Calculated properties

Compound	Space group	System	Method	Remark	Result	measured
tetragonal ordered Hf₀.₅Zr₀.₅O₂	I4̄m2	neutral Zr vacancy defect, 30 atoms per supercell	hybrid DFT (HSE06)	-	calculated largest gap near EF 3.052 eV; calculated HOMO-LUMO energy gap ΔEHL 2.206 eV; total spin magnetic moment of the cell 4 μ_B; largest local spin magnetic moment μ_spin 0.654 μ_B	-
beta-SnTe (001)	-	d_slab = 15.7 Å	rSCAN	-	ionisation energy 4.09 eV	-
TiSn₂Se₆	-	In substitutional on Sn in a sheet, substituted fraction x = 1/6	RPBE	-	vacuum work function 5.78 eV	-
YTaO4	P21	(100) surface, 10.2 Å film	DFT-PBE	-	calculated smallest valence-to-conduction band gap at the same k-point 3.000 eV	bulk YTaO4 (C2/c): band gap = 5.0 eV (transmittance)
tetragonal YOF	P4/nmm	(100) surface, 3.8 Å film	HSE06@PBE	-	E_vac − E_CBM 1.27 eV	-
Sc3CuS3TeSe	P-6	-	MACE-MPA-0 (machine-learned potential)	-	shear modulus (VRH average) 4.69 GPa; VRH-averaged elastic modulus E 13.49 GPa; highest Gamma-point phonon wavenumber of the calculated cell 348.4 cm-1; energy of mixing ΔE_mix (reference states: Sc₃CuS₃Se₂ and Sc₃CuS₃Te₂, both in space group P6̄2m) -9.446 meV per atom; isotropic Poisson ratio (VRH) 0.439	-
Cu2Zn	I4/mmm	neutral N interstitial, 27-atom cell	DFT-PBEsol	-	density of electronic states g(E) within roughly 0.4 eV on either side of the Fermi level 0.277 states/eV per atom	-
cubic Zr₄Ni₇Ge₆	Im3̄m	-	DFT-PBEsol	-	density of electronic states g(E) within roughly 0.4 eV on either side of the Fermi level 0.776 states/eV per atom	-
YCl	-	S substituting for Cl in a sheet, 25% S	DFT (LDA)	doubtful: this method may have relaxed the cell to another structure than the given one	density of electronic states g(E) within roughly 0.4 eV on either side of the Fermi level 1.086 states/eV per atom	-
MoReS3Se	Pm	sheet, 2 layers	r2SCAN+rVV10	-	density of electronic states g(E) within roughly 0.2 eV on either side of the Fermi level 0.510 states/eV per atom	-
monoclinic GeSi₂	Pm	neutral Ge vacancy defect (site 2 of 4), 24-atom cell, Si-rich growth conditions	PET-MAD-S 1.6 (machine-learned potential)	-	formation energy 3.88 eV	-
hexagonal Ge₃C (101̄0)	P6₃mc	d_slab = 9.3 Å	r2SCAN+rVV10	doubtful: it includes the strain energy of another functional's geometry	surface formation energy 0.76 J m-2	-
hexagonal GaS	P6₃mc	atomically thin sheet, N = 3 layers	r2SCAN+D3(BJ)	-	ionisation energy 6.00 eV	GaS (P63/mmc): ionisation energy = 6.5 eV
γ-GaSe	R3m	neutral Ga vacancy (site 1 of 2), 28-atom cell	PBE+D3(BJ)	doubtful	total spin magnetic moment of the cell 0.235 μ_B; largest local spin magnetic moment μ_spin 0.028 μ_B	-
ilmenite-type LiAsO3	R-3	-	DFT (r2SCAN)	-	cell parameter a 4.818 Å; c lattice constant 14.15 Å	a = 4.808, c = 14.21 Å (trigonal)
monoclinic ordered PtGe₀.₅Si₀.₅ (010)	P2₁/m	d_slab = 5.5 Å	DFT-PBEsol	-	vacuum work function 4.83 eV	-
monoclinic ordered Hf₀.₆Zr₀.₄ (001)	C2/m	d_slab = 7.2 Å	DFT-PBE	-	vacuum work function 3.64 eV	-
trigonal Al₂B₂P₃N	P3m1	-	DFT-PBE	-	calculated E_gap 0.00 eV	-
rhombohedral Y₂Sc₂InN₅	R3m	C substitutional on N (site 3 of 5), substituted fraction x = 1/15	DFT (r2SCAN)	-	cell parameter a 3.342 Å; c lattice constant 40.41 Å; average of the 6 shortest interatomic distances from the doping site 2.385 Å; relative change in mean atomic volume 0.833 %	-
hcp Cd	-	-	DFT-PBEsol	-	density of electronic states g(E) within roughly 0.2 eV on either side of the Fermi level 0.285 states/eV per atom	-
triclinic As₂S₃	P1̄	atomically thin sheet, 1-layer	PBE+D3(BJ)	-	cleavage energy Ecl 0.32 J m-2	-
Ti₂AlC MAX phase	P6₃/mmc	B substitutional on C, substituted fraction x = 1/8	AM05	-	density of electronic states g(E) within roughly 0.4 eV on either side of the Fermi level 0.412 states/eV per atom	-
epsilon-Fe (101̄1)	-	d_slab = 9.3 Å	DFT-PBE	doubtful	vacuum work function 5.05 eV	Fe (bcc, Im-3m): work function = 4.6 eV
rhombohedral NaAlSSe	R3m	-	DFT (LDA)	-	cell parameter a 3.602 Å; c lattice constant 19.83 Å; ρ 3.599 g cm⁻³; avg. NN distance rNN 2.554 Å; shortest interatomic distance 2.450 Å	-
hexagonal TaWS₄	P6̄m2	As substitutional on S (next to 3 Ta), substituted fraction x = 1/16	optB86b-vdW	doubtful: it includes the strain energy of another functional's geometry	substitution energy E_sub 2.45 eV	-
α-AlF₃	-	-	DFT-PBE	-	E_f -3.54 eV/atom	formation enthalpy = -1510.4 kJ/mol (hexagonal, 298 K)
orthorhombic ZnSiN₂ (010)	Pna2₁	d_slab = 9.4 Å	DFT (LDA)	-	ionisation energy 6.26 eV	-
rhombohedral MoRe₃S₄Te₄	R3m	Sb substitutional on Mo, substituted fraction x = 1/4	DFT (r2SCAN)	-	cell parameter a 7.145 Å; c lattice constant 18.37 Å; average of the 3 shortest interatomic distances from the doping site 2.658 Å; relative change in mean atomic volume 3.048 %	-
rutile SnO2	P42/mnm	neutral F interstitial, 24-atom cell	DFT-PBEsol	-	calculated largest gap near EF 0.506 eV; calculated HOMO-LUMO energy gap ΔEHL 0.506 eV	undoped SnO2 (rutile, P42/mnm): band gap = 3.8 eV (powder, UV-vis-NIR diffuse reflectance)
monoclinic Cd₂ZnS₃	C2	-	DFT (r2SCAN)	-	E_f -0.87 eV/atom	-
Cd3SeTe2	Imm2	Sb substituting for Te, 25% Sb	DFT-PBEsol	-	cell parameter a 4.362 Å; cell parameter along the b axis 13.54 Å; c lattice constant 6.484 Å; average of the 4 shortest interatomic distances from the doping site 2.756 Å; relative change in mean atomic volume -0.656 %	-
α-quartz BeF2	P3121	(0001) surface, 7.0 Å film	HSE06@PBE	-	E_vac − E_CBM 2.12 eV	-